BaNi2As2 (C2/m): theory against experiment

Band gap. Calculations give 0.00 eV with PBE+SOC, 0.00 eV with r2SCAN, 0.00 eV with WC, 0.00 eV with PBEsol+DMFT, 0.00 eV with optB88-vdW, 0.00 eV with optB86b-vdW, 0.00 eV with HSE06, 0.00 eV with LDA, 0.00 eV with OFR2, 0.00 eV with revPBE, 0.00 eV with AM05, 0.00 eV with rSCAN, 0.00 eV with PBEsol and 0.00 eV with PBE. In the lab it is 0 eV (a metal, no gap).